Calculated properties

orthorhombic FePt₃Ni₄ (Immm), (010) surface plane, 5.6 Å thick film by r2SCAN+rVV10 (remark: doubtful: it includes the strain energy of another functional's geometry) => surface energy 2.68 J/m^2
tetragonal K₂Li₂SSe (P4mm) by HISS => computed largest spacing between adjacent energy levels near the Fermi level 4.267 eV, computed HOMO-LUMO gap 4.267 eV
rhombohedral Sc₄SeS₂ (R3̄m) by HSE12s => electronic density of states near the Fermi level (within about 0.4 eV) 0.476 states/eV per atom
monoclinic BeZn₃SeTe₃ (Cm) by HSE06 hybrid DFT => cell parameter a 15.43 Å, lattice parameter b 4.172 Å, c 7.229 Å, ρ_calc 5.367 g/cm³, average nearest-neighbor distance 2.478 Å, β (conventional cell) 117.5 °
ilmenite-type nickel titanate by r2SCAN+rVV10 (remark: not the ground state) => max. atomic spin moment ms 1.659 μB; vs observed: ordered moment 2.2 μB (trigonal, for Ni, 4.2 K)
rhombohedral Sc₂Ni₂BiSb (R3m), neutral Sb_Sc (10-fold site), 24-atom simulation cell, with respect to the elemental phases by r2SCAN meta-GGA => defect formation enthalpy ΔHf 3.40 eV
tetragonal Mn₄CoAl₅ (P4/mmm), (110) surface plane, 7.8 Å thick film by r2SCAN meta-GGA => WF 4.63 eV
tetragonal MnCoPt₆ (P4/mmm), neutral V_Co, 32 atoms per supercell by r2SCAN meta-GGA (remark: not the ground state) => mean outward NN displacement Δr around the defect -0.015 Å, maximum displacement of a host atom from its unrelaxed position 0.016 Å
tetragonal TiZnIn₂ (P4/mmm) by HSE06 hybrid DFT => electronic density of states near the Fermi level (within about 0.4 eV) 0.284 states/eV per atom
Y2Sc5InN8 (P4/mmm), neutral N vacancy (next to 1 In, 4 Sc and 1 Y), 32-atom cell, from the pure elements by SG4 => defect formation enthalpy ΔHf 2.60 eV
orthorhombic Hf₂TiVO₈ (Pmmm), neutral v_O (next to 1 Hf and 2 Ti), 36 atoms per supercell by r2SCAN+rVV10 => net spin magnetisation per cell 5 μB, max. atomic spin moment ms 1.295 μB
trigonal ordered CdS₀.₃₇₅Se₀.₆₂₅ (P3m1) by HSE06 hybrid DFT => computed largest spacing between adjacent energy levels near the Fermi level 1.623 eV, computed HOMO-LUMO gap 1.623 eV
monoclinic SiWO₅ (C2/c) by HSE06 hybrid DFT => computed largest spacing between adjacent energy levels near the Fermi level 3.909 eV, computed HOMO-LUMO gap 3.909 eV
rhombohedral Hg₂Zn₃Se₃Te₂ (R3m), (112̄0) surface plane, 8.5 Å thick film by r2SCAN meta-GGA => computed band gap 1.44 eV
hexagonal WAl₅ (P6₃22), Fe_W, 1-in-6 replacement by r2SCAN meta-GGA => cell parameter a 4.851 Å, c 8.798 Å, mean dopant-site bond length (CN = 12) 2.737 Å, relative change in mean atomic volume -1.122 %
tetragonal protactinium tetrachloride (PaCl₄) (I4₁/amd) by GGA-PBEsol => volume 25.7 Å3/atom; vs observed: volume 26.25 Å³/atom (diffraction)